Computed values

At the DFT (r2SCAN) level, Ba<sub>3</sub>NiCu<sub>2</sub> (space group #63) shows a density of 4.96 g/cm³, an energy above competing phases of 76 meV/atom, a cohesive energy of 3.05 eV/atom and a states at Fermi level of 0.75 per eV per atom.

At the VASP (HSE06, coarse mesh) level, the Ga<sub>4</sub>AsSb<sub>3</sub> structure under an imposed strain of +0.3% shows a radiative coefficient B of 0.793 10⁻¹⁰ cm³/s, a log10 of the direct electron Auger coefficient Cn of -29.89 cm⁶/s, a log10 of the direct hole Auger coefficient Cp of -28.89 cm⁶/s and a height of the lowest X or L valley of -0.206 eV.

At the DFT (r2SCAN) level, YZnAsO (space group #129) shows a density of 5.91 g/cm³, an energy above competing phases of -27 meV/atom and a cohesive energy of 4.86 eV/atom.

At the r2SCAN+rVV10 level, BaOsO<sub>5</sub> (space group #8) (spin polarisation off) shows a density of 6.21 g/cm³ and a cohesive energy of 5.29 eV/atom.

According to DFT (r2SCAN), orthorhombic NiGe (space group Pnma) has a volume of 13 Å³ per atom. In the lab, it shows a volume of 13.40 Å³/atom (diffraction).

According to r2SCAN+U+rVV10, HgFe<sub>12</sub>O<sub>13</sub>Cl<sub>12</sub> (space group #6) has a magnetic moment of 0.0 μB per atom.

According to hybrid DFT (HSE06), ThB<sub>2</sub>C (space group #166) has a theoretical band gap of 0.0 eV.

According to r2SCAN+rVV10, TlZrTe<sub>2</sub> (space group #160) (spin polarisation off) has a density of 7.58 g/cm³, a cohesive energy of 4.14 eV/atom and a states at Fermi level of 0.648 per eV per atom.

At the VASP (PBEsol with hybrid band edges) level, a crystal of SnSe grown at anion share 1 and a temperature of 360 °C, with thallium doping of 10^18.5 per cm³ (remark: in holes, at the solubility limit) shows a log10 of the doping limit per cm³ of 20.16.

At the DFT (r2SCAN) level, cubic BaSnO<sub>3</sub> (space group #221) shows a formation energy of -2.5 eV per atom.

At the PBE+U level, Ag(100)|MgO|NiO|MgO at +0.25% strain shows a work function of 3.04 eV, an ordering energy of 74.8 meV, a film's stress of -1.24 N/m and a work of separation of 0.363 J/m².

At the DFT (r2SCAN) level, Sr<sub>2</sub>RhTaO<sub>6</sub> (space group #12) shows a volume of 13 Å³ per atom.

At the DFT (r2SCAN) level, Hf<sub>6</sub>Ti<sub>5</sub>N<sub>12</sub> (space group #166) shows a density of 9.45 g/cm³, a cohesive energy of 6.96 eV/atom and a states at Fermi level of 0.088 per eV per atom.

At the DFT (r2SCAN) level, the (001) surface of Pd8P (space group Cmmm) shows a surface energy of 1.6 J/m².

According to DFT (PBE), the (101) surface of K3Cu4Se4 (space group P2/m) (another cut) has a surface energy of 0.4 J/m².

At the r2SCAN+D4 level, YCl<sub>3</sub> (space group #12) shows a magnetic moment of 0.0 μB per atom.